Simulation summary

When Hf5Al2C3 (R-3m, rhombohedral) is calculated with PBE, the electronic density of states near the Fermi level (within about 0.2 eV) is 0.256 states/eV per atom.
We ran PBEsol on BaSr2Sn3O9 (P4/mmm, tetragonal) ((001) biaxial strain, ε = +1.5%) and found that its length of lattice vector a is 4.146 Å, its unit-cell parameter c is 12.15 Å, its density ρ is 6.461 g/cm3, its average nearest-neighbor distance is 2.215 Å, its shortest Sn–X distance (X in the first shell) is 2.012 Å and its first-shell Sn bond distance (max.) is 2.073 Å.
We ran MACE-MPA-0 (machine-learned potential) on SiGe (Pmma, orthorhombic) ((010) biaxial strain, ε = +1%) and found that its strain energy is 2.217 meV per atom and its half-trace of the in-plane stress tensor (compression negative) is 1.611 GPa.
We ran PBE+D3(BJ) on WMo2SnSe8 (P-6m2, hexagonal) and found that its density ρ is 7.459 g/cm3, its average nearest-neighbor distance is 2.596 Å, its length of lattice vector a is 3.335 Å, its unit-cell parameter c is 26.04 Å and its mean distance between the tin site and the 6 closest atoms is 2.766 Å.
We ran PBE on Sb3GaAs4 (R3m) and found that its volume per atom is 35.0 A^3/atom.
We ran PET-OMat-S (machine-learned potential) on FeCo2NiB2 (Fmm2) (-3% biaxial strain in the (100) plane, other dimensions held) and found that its strain energy is 29.26 meV per atom and its half-trace of the in-plane stress tensor (compression negative) is -19.04 GPa.
In the lab, AuCs (Pm-3m) shows a density of 7.065 g/cm³ (CsCl type) and a = 4.258 Å (single crystal, single-crystal structure refinement). We ran PBEsol on AuCs (Pm-3m, cubic) and found that its density ρ is 7.547 g/cm3, its average nearest-neighbor distance is 3.612 Å, its length of lattice vector a is 4.171 Å and its mean distance between the cesium site and the 8 closest atoms is 3.612 Å.
We ran MACE-MPA-0 (machine-learned potential) on PtNi7Si8 (Cm, monoclinic) (uniaxial strain ε = -1.5% along [010]) and found that its volume per atom is 12.5 A^3/atom.